[GFN1-xTB (tight binding)] orthorhombic AsGa4NP2 in Amm2, at 8 GPa: V/N = 18.6 Å^3/atom
[PBEsol] Pb2SeTe in P4/mmm, at 1.5 GPa: shear modulus (VRH average) = 29.43 GPa, polycrystalline Young's modulus (Hill) = 74.94 GPa, elastic stiffness coefficient c11 = 93.70 GPa, elastic stiffness coefficient c12 = 63.21 GPa, elastic stiffness coefficient c13 = 8.34 GPa, elastic stiffness coefficient c33 = 148.5 GPa
[PBEsol] ScRu2 in P63/mmc, +0.75% biaxial strain in the (10-10) plane: N(E) within ~0.4 eV of EF = 1.017 states/eV per atom, strain energy Es = 1.150 meV atom⁻¹, average of the two in-plane principal stresses (tension taken as positive) = 1.779 GPa
[PBEsol] monoclinic Ge2N8Si3Sn in Pm, -2% uniaxial strain along [100]: d_max from Sn to its first coordination shell = 2.034 Å, strain averaged over the two transverse directions = 0.546 %
[PBE] ScAgS2 in R3m: E_form = -1.27 eV per atom
[PBE] BaSrZr2O6 in Cmmm: mass density = 5.650 g/cm3, average nearest-neighbour interatomic distance = 2.244 Å, lattice parameter a = 8.344 Å, lattice parameter b = 8.400 Å, lattice parameter c = 4.222 Å, shortest interatomic distance involving Zr = 2.100 Å
[LDA] orthorhombic HfO4Sn in Cmmm, +3% biaxial strain in the (001) plane, other dimensions held: lowest ω_opt(Γ) (< 0 if imaginary) = 117.6 cm^-1, average high-frequency dielectric constant = 4.688
[PBE] LaPt2B2C in I4/mmm: mass density = 11.43 g/cm3, average nearest-neighbour interatomic distance = 1.966 Å, lattice parameter a = 3.897 Å, lattice parameter c = 10.76 Å, mean Pt-site bond distance (CN = 4) = 2.291 Å; vs observed: a = 3.868 Å
[PBEsol] tetragonal Co6FeMn in P4/mmm, on the lattice of MnFePt6: magnetic moment = 2.21 μB/atom
[rev-vdW-DF2] tetragonal IrPt3 in P4/mmm: V/N = 15.2 Å^3/atom
[WC] hexagonal PdRuSi in P-62m: N(E) within ~0.2 eV of EF = 0.903 states/eV per atom, spin polarization ratio near the Fermi energy = -8.08 %, largest local spin magnetic moment μ_spin = 0.189 μ_B
[LDA] β-quartz GeO2: electron band mass = 0.40 m_e
[PET-OMAD-S (machine-learned potential)] hexagonal BiPd2Sn in P-6m2 (remark: without LO-TO splitting): highest optical phonon frequency at Γ = 199 cm^-1
[PBE] orthorhombic Cr2MoO9 in Cmmm: mass density = 3.475 g/cm3, average nearest-neighbour interatomic distance = 1.823 Å, lattice parameter a = 7.025 Å, lattice parameter b = 12.62 Å, lattice parameter c = 3.707 Å, mean Cr-site bond distance (CN = 6) = 1.823 Å
[PBEsol] tetragonal CoPd2Si6 in I4/mmm: computed energy band gap = 0.00 eV
[MACE-MPA-0 (machine-learned potential)] SrPbF4 in R-3m, -1% biaxial strain in the (0001) plane: strain energy Es = 1.097 meV atom⁻¹, average of the two in-plane principal stresses (tension taken as positive) = -1.018 GPa
[PBEsol] wurtzite BP: shear modulus (VRH average) = 163.8 GPa, polycrystalline Young's modulus (Hill) = 371.8 GPa, elastic stiffness coefficient c11 = 412.7 GPa, elastic stiffness coefficient c12 = 63.31 GPa, elastic stiffness coefficient c13 = 28.20 GPa; vs observed: BP (F-43m): shear modulus 136 GPa, Young's modulus 362 GPa (polycrystal, nanoindentation)
[PBE] orthorhombic Ge2LaLuMg in Cmmm (remark: doubtful: it includes the strain energy of another functional's geometry): E_form = -0.70 eV per atom
[PBEsol] trigonal GeO8Si3 in P312: electron band mass = 0.71 m_e
[PBEsol] rock-salt CHf, +1% uniaxial strain along [001]: lowest ω_opt(Γ) (< 0 if imaginary) = 425.6 cm^-1
[r2SCAN] CaF2-type Al2Pt, +2% biaxial strain in the (001) plane: N(E) within ~0.2 eV of EF = 0.385 states/eV per atom, ⟨vF⟩ = 10.21 10⁵ m/s
[PBE] trigonal Fe8MoW3 in P3m1 (remark: doubtful): magnetic moment = 0.40 μB/atom
[PET-MAD-S 1.6 (machine-learned potential)] tetragonal AlAs4Ga3 in P-4m2: shear modulus (VRH average) = 40.28 GPa, polycrystalline Young's modulus (Hill) = 100.1 GPa, Poisson's ratio (Voigt–Reuss–Hill average) = 0.242, calculated Vickers hardness (empirical relation) = 6.082 GPa, polycrystalline longitudinal sound velocity = 4.931 km/s, polycrystalline transverse sound velocity = 2.877 km/s
[PET-OMat-S (machine-learned potential)] L10 FePd in P4/mmm: E_form = -0.06 eV per atom
[GFN1-xTB (tight binding)] In6PAs4Sb in P3m1 (remark: without LO-TO splitting): highest optical phonon frequency at Γ = 334 cm^-1
[PBEsol] SnSi5Ge6 in Pmm2, -1.5% uniaxial strain along [010] (remark: doubtful: the gap is so narrow that the bands may be inverted): hole conductivity effective mass (directional harmonic mean) = 0.208 m_e
[r2SCAN] Li2Br3 in R-3c: N(E) within ~0.2 eV of EF = 1.009 states/eV per atom
[PBEsol] Rb12IClBr10 in C2/m: V/N = 34.1 Å^3/atom
[PBEsol] Ag in Fm-3m: N(E) within ~0.2 eV of EF = 0.273 states/eV per atom, ⟨vF⟩ = 14.01 10⁵ m/s
[r2SCAN] trigonal S3Se3Sn2Ta in P3m1, at 0.5 GPa: N(E) within ~0.2 eV of EF = 0.230 states/eV per atom
[PBEsol] GeS, ultrathin sheet, on the lattice of GeSe: EA = 3.60 eV
[LDA] trigonal Ge2Sc2Te5 in P-3m1, +2% biaxial strain in the (0001) plane: computed energy band gap = 0.75 eV